Computed values

At the RPBE level, α-spodumene (LiAlSi2O6) shows an isotropic shear modulus of 68.3 GPa, an isotropic Young's modulus of 172 GPa, an isotropic Poisson's ratio of 0.256, an elastic constant C11 of 185 GPa, an elastic constant C12 of 67.3 GPa and an elastic constant C13 of 90.0 GPa. In experiments on it, the shear modulus is 72 GPa (spodumene, single crystal, 298 K, isotropic aggregate value) and the Poisson's ratio is 0.26 (spodumene, isotropic Voigt-Reuss-Hill average from single-crystal elastic constants). In experiments on LiAlSi2O6 (keatite type, P41212), the Young's modulus is 118 GPa (ceramic).

According to rVV10, Ti2GeC MAX phase (space group P63/mmc) has an isotropic shear modulus of 102 GPa, an isotropic Young's modulus of 250 GPa, an isotropic Poisson's ratio of 0.222, an elastic constant C11 of 274 GPa, an elastic constant C12 of 74.2 GPa and an elastic constant C13 of 93.1 GPa.

According to AM05, Sr(NO3)2 (space group Pa-3, #205) has an isotropic shear modulus of 11.3 GPa, an isotropic Young's modulus of 29.9 GPa, an isotropic Poisson's ratio of 0.326, an elastic constant C11 of 38.4 GPa, an elastic constant C12 of 23.8 GPa and an elastic constant C13 of 23.8 GPa. In experiments on Sr(NO3)2 (Pa-3), the shear modulus is 11.5 GPa (293 K, Hill average of single-crystal elastic constants), the Young's modulus is 30.9 GPa (293 K, Hill average of single-crystal elastic constants), the Poisson's ratio is 0.302 (298 K, Hill average of single-crystal elastic constants), the C11 is 42.5 GPa (at 293 K) and the C12 is 29.21 GPa (293 K, ultrasonic).

At the vdW-DF3-opt2 level, MoB-type WB shows an isotropic shear modulus of 204 GPa, an isotropic Young's modulus of 514 GPa, an isotropic Poisson's ratio of 0.257, an elastic constant C11 of 567 GPa, an elastic constant C12 of 244 GPa and an elastic constant C13 of 239 GPa. In the lab, WB (β, orthorhombic Bf CrB-type, Cmcm) shows a Young's modulus of 608 GPa.